First-principles data

PBEsol gives InGaO3 (indium gallium oxide) in Cm, No. 8 a volume of 12.0 Å³/atom. Experiment gives InGaO3 (P63/mmc) a volume of 11.42 Å³/atom (diffraction).

rVV10 gives W3ReSe8 (tungsten rhenium selenide) in P-6m2, No. 187 (external pressure of 1.5 GPa) a volume of 20.7 Å³/atom.